Simulation summary

LaN<sub>2</sub> (C2/c, no. 15)
functional: DFT (PBEsol)
remark: without LO-TO splitting
maximum zone-center phonon frequency (no LO-TO splitting): 1346 1/cm

VMoGe<sub>4</sub> (C2/m, no. 12)
functional: SevenNet-0 (machine-learned potential)
remark: without LO-TO splitting
maximum zone-center phonon frequency (no LO-TO splitting): 208 1/cm

Sr<sub>2</sub>BeN<sub>2</sub> (I4/mmm, no. 139)
functional: DFT (PBEsol)
remark: without LO-TO splitting
maximum zone-center phonon frequency (no LO-TO splitting): 1189 1/cm

AgTlSe<sub>2</sub> (R-3m, no. 166)
functional: DFT (PBEsol)
remark: without LO-TO splitting
maximum zone-center phonon frequency (no LO-TO splitting): 136 1/cm

Ba<sub>4</sub>OSe<sub>3</sub> (R-3m, no. 166)
functional: DFT (PBEsol)
remark: without LO-TO splitting
maximum zone-center phonon frequency (no LO-TO splitting): 265 1/cm

SrAgBi (I4<sub>1</sub>md, no. 109)
functional: DFT (PBEsol)
remark: without LO-TO splitting
maximum zone-center phonon frequency (no LO-TO splitting): 154 1/cm

AcBr<sub>2</sub>I (Cmcm, no. 63), uniaxial strain ∥ [010]: +2%
functional: DFT (r2SCAN)
remark: without LO-TO splitting
maximum zone-center phonon frequency (no LO-TO splitting): 145 1/cm

H2AlBr5 (P1)
functional: PET-OMat-S+D3(BJ) (machine-learned potential)
remark: without LO-TO splitting
maximum zone-center phonon frequency (no LO-TO splitting): 2274 1/cm

Ga<sub>3</sub>PSb<sub>2</sub> (P3m1, no. 156), shear strain of +1.5% between the [0001] and [11-20] directions
functional: PET-OMat-S (machine-learned potential)
remark: without LO-TO splitting
maximum zone-center phonon frequency (no LO-TO splitting): 325 1/cm

HgAlSI (P3m1, no. 156)
functional: vdW-DF3-opt2
remark: without LO-TO splitting
maximum zone-center phonon frequency (no LO-TO splitting): 437 1/cm

Sr<sub>4</sub>AuGa (P4/mmm, no. 123)
functional: DFT (PBEsol)
remark: without LO-TO splitting
maximum zone-center phonon frequency (no LO-TO splitting): 122 1/cm

Rb<sub>3</sub>ReO<sub>4</sub> (I-42m, no. 121), with the lattice vectors of Cs<sub>3</sub>ReO<sub>4</sub>
functional: r2SCAN+D3(BJ)
remark: without LO-TO splitting
maximum zone-center phonon frequency (no LO-TO splitting): 833 1/cm

V<sub>2</sub>S<sub>5</sub> (C2/c, no. 15)
functional: PET-OMat-S (machine-learned potential)
remark: without LO-TO splitting
maximum zone-center phonon frequency (no LO-TO splitting): 329 1/cm

ordered BeSn<sub>0.5</sub>Ge<sub>0.5</sub>P<sub>2</sub> (I-4, no. 82)
functional: DFT (PBEsol)
remark: without LO-TO splitting
maximum zone-center phonon frequency (no LO-TO splitting): 617 1/cm

WZrS<sub>2</sub>Se<sub>2</sub> (P3m1, no. 156), (0001) in-plane biaxial strain of +1.6%
functional: r2SCAN+rVV10
remark: without LO-TO splitting
maximum zone-center phonon frequency (no LO-TO splitting): 382 1/cm

ordered In<sub>0.75</sub>Ga<sub>0.25</sub>P<sub>0.5</sub>As<sub>0.5</sub> (P3m1, no. 156)
functional: DFT (r2SCAN)
remark: without LO-TO splitting
maximum zone-center phonon frequency (no LO-TO splitting): 335 1/cm

ordered Ge<sub>0.125</sub>Si<sub>0.875</sub> (Cmm2, no. 35)
functional: PET-OMAD-S (machine-learned potential)
remark: without LO-TO splitting
maximum zone-center phonon frequency (no LO-TO splitting): 505 1/cm

HgTe (P4<sub>2</sub>/mnm, no. 136)
functional: DFT (PBEsol)
remark: without LO-TO splitting
maximum zone-center phonon frequency (no LO-TO splitting): 138 1/cm
experimental value: HgTe (zinc blende, F-43m): highest zone-centre phonon = 116 cm⁻¹ (film, 1.5 K, resonant Raman scattering)

YGe<sub>2</sub> (I4/mmm, no. 139)
functional: DFT-LDA
remark: without LO-TO splitting
maximum zone-center phonon frequency (no LO-TO splitting): 284 1/cm

ordered HgS<sub>0.25</sub>Te<sub>0.75</sub> (P3m1, no. 156)
functional: DFT (PBEsol)
remark: without LO-TO splitting
maximum zone-center phonon frequency (no LO-TO splitting): 239 1/cm

MgAuZn<sub>2</sub> (I4/mmm, no. 139)
functional: PET-MAD-S 1.6 (machine-learned potential)
remark: without LO-TO splitting
maximum zone-center phonon frequency (no LO-TO splitting): 264 1/cm

tetragonal PtS, shear strain of +1.5% between the [110] and [001] directions
functional: DFT (PBEsol)
remark: without LO-TO splitting
maximum zone-center phonon frequency (no LO-TO splitting): 476 1/cm

ordered Ba<sub>0.5</sub>Ca<sub>0.5</sub>Te (P4/mmm, no. 123)
functional: DFT (r2SCAN)
remark: without LO-TO splitting
maximum zone-center phonon frequency (no LO-TO splitting): 134 1/cm

GaSb (R-3m, no. 166)
functional: DFT (r2SCAN)
remark: without LO-TO splitting
maximum zone-center phonon frequency (no LO-TO splitting): 247 1/cm
experimental value: GaSb (F-43m): highest zone-centre phonon = 226 cm⁻¹ (by Raman scattering, on a bulk sample)